DFT results

DFT-r2SCAN run on NiPt3Cu2 (P4/mmm) finished: volume = 13.4 Å^3/atom
DFT-r2SCAN run on zirconium iron germanide (Zr4Fe4Ge7) (No. 139) finished: volume = 15.7 Å^3/atom
r2SCAN+rVV10 run on C17H18O4S (No. 4) finished: volume = 9.2 Å^3/atom
DFT-r2SCAN run on Ag2Au5Zn5 (C2/m) finished: volume = 16.1 Å^3/atom
DFT-r2SCAN run on H8N4RbY (No. 15) finished: volume = 11.7 Å^3/atom
r2SCAN+rVV10 run on cesium cadmium scandium selenide (CsCdScSe3) (No. 11) finished: volume = 30.0 Å^3/atom
r2SCAN+rVV10 run on cesium lanthanum thulium selenide (Cs3LaTm2Se6) (No. 12) finished: volume = 32.5 Å^3/atom
DFT-r2SCAN run on NbAuGa2 (P4/mmm) finished: volume = 16.2 Å^3/atom
r2SCAN+rVV10 run on C12H10O2S2 (No. 14) finished: volume = 10.3 Å^3/atom
DFT-r2SCAN run on Rb2BaZn2O4 (C2/m) finished: volume = 19.1 Å^3/atom
DFT-r2SCAN run on holmium cobalt indium germanide (Ho7Co4InGe12) (No. 83) finished: volume = 18.3 Å^3/atom; vs observed: volume = 18.57 Å³/atom (293 K, diffraction)
DFT-r2SCAN run on LaNiPd (Immm) finished: volume = 20.9 Å^3/atom